With r²SCAN, we obtain for the (021) surface of LiThCu4 [#65] a surface energy γ of 1.3 J m⁻².
Calculations on Ca4Bi6O13 [Amm2] with a calculation of effective masses (r²SCAN on HSE06's structure, without spin-orbit coupling) yield a vertical energy gap from the conduction band edge to the next band up of 0.72 eV, a smallest energy separation to the next band among states near the valence band maximum of 0.21 eV, a smallest principal effective mass of holes of 0.88 m₀, a maximum eigenvalue of the hole effective-mass tensor of 2.88 m₀, an absolute VBM offset between spin channels of 0.00 eV and an energy separation between the highest and second-highest valence bands at the VBM k-point of 0.28 eV.
With HSE06, we obtain for LiSc2Ti2N5 [#2] a calculated minimum direct band gap of 1.89 eV, a volumetric mass density of 4.30 g cm⁻³ and an energy relative to the most stable decomposition products of 16 meV per atom.
With r²SCAN+rVV10, we obtain for Na2MgSnSe4 [P4/nbm] a bulk modulus of 30 GPa.
With r²SCAN, we obtain for Y6N5 [#12] a volume of 16 Å3/atom.
With r²SCAN, we obtain for Sr3SiO5 (tristrontium silicate) [#140] a volume of 14 Å3/atom. Experiment gives Sr3SiO5 (P4/ncc) a volume of 14.32 Å³/atom (diffraction).
Calculations on Li2WN2 [#194] with r²SCAN yield a volume of 9 Å3/atom.
With r²SCAN, we obtain for Sc2Zr2GeSi2Se [Pmmn] a particle elongation (Gibbs–Wulff construction) of 1.02, an equilibrium crystal shape (ECS) flatness of 2.65, a relative area of the most exposed facet family in the Wulff construction of 55 %, an average surface energy of the equilibrium crystal shape of 0.67 J m⁻², a formation energy of a 5 nm nanoparticle of -0.996 eV/atom and a sphericity Ψ of the equilibrium particle shape of 0.74.
With r²SCAN, we obtain for the (20-21) surface of CrN2 (chromium dinitride) [#194] (without spin polarization) a surface energy γ of 2.9 J m⁻².
Calculations on Ag6BiO8(CO3) [#9] with r²SCAN+rVV10 yield a volumetric mass density of 7.05 g cm⁻³, an energy relative to the most stable decomposition products of 27 meV per atom, a cohesive energy Ec of 3.72 eV/atom and a DOS(EF) of 0.48 per eV per atom.
Calculations on GeB31CN31 [#160] with HSE06 yield a calculated E_gap of 5.2 eV.
With r²SCAN, we obtain for Pr8CoV3O16(AsO4)4 [#121] a volume of 15 Å3/atom.
With r²SCAN, we obtain for La4FeGa3O12 [#2] a magnetic moment per atom of 0.0 μB per atom.
Calculations on Ac4Al3CrO12 [Im-3m] with r²SCAN yield a bulk modulus of 201 GPa.
Calculations on the (11-20) surface of ReB2-type WB2 [P63/mmc] with r²SCAN yield a WF of 4.3 eV.
With r²SCAN+rVV10, we obtain for Sc5Se2S6 [#212] a magnetic moment per atom of 0.0 μB per atom.